With PBE+D3(BJ), we obtain for Al2SeS [P-6m2] (remark: doubtful) a volume per atom of 22.9 Å³ per atom. With DFT-PBE, we obtain for Al₃B₂P₃Sb₂ [R3m] (at 4 GPa) a volume per atom of 19.1 Å³ per atom. With DFT-PBEsol, we obtain for fluorite-type CoSi2 [Fm-3m] (-0.5% uniaxial strain along [111]) a volume per atom of 12.5 Å³ per atom. Experiment gives unstrained CoSi2 (Fm-3m) a volume of 12.87 Å³/atom (diffraction). Calculations on brookite TiO2 [Pbca] (+0.5% biaxial strain in the (001) plane) with Buckingham (force field) yield a volume per atom of 10.6 Å³ per atom. In the lab, unstrained TiO2 (Pbca) shows a volume of 10.72 Å³/atom (diffraction). With DFT-r2SCAN, we obtain for TaNb4N5 [Cm] (-1% uniaxial strain along [001]) a volume per atom of 10.8 Å³ per atom. With MACE-MPA-0 (machine-learned potential), we obtain for Ba2TiSnO6 [Pmm2] (-1.5% biaxial strain in the (001) plane) a volume per atom of 13.8 Å³ per atom. With DFT-PBEsol, we obtain for Sn₃SiGe₄ [P3m1] a volume per atom of 26.7 Å³ per atom. With PBE+D3(BJ), we obtain for MoVS₄ [P-6m2] a volume per atom of 16.8 Å³ per atom. Calculations on Pt₅InAs [P4/mmm] (+2% (100) biaxial strain) with MACE-MPA-0 (machine-learned potential) yield a volume per atom of 16.9 Å³ per atom. Calculations on SnCdSSe [Pm] (-1.5% (001) biaxial strain) with rev-vdW-DF2 yield a volume per atom of 23.7 Å³ per atom. Calculations on TiTa₃Co₈ [P3m1] with MACE-MPA-0 (machine-learned potential) yield a volume per atom of 12.7 Å³ per atom. Calculations on TaNbO₅ [P2/m] with MACE-MPA-0 (machine-learned potential) yield a volume per atom of 14.3 Å³ per atom.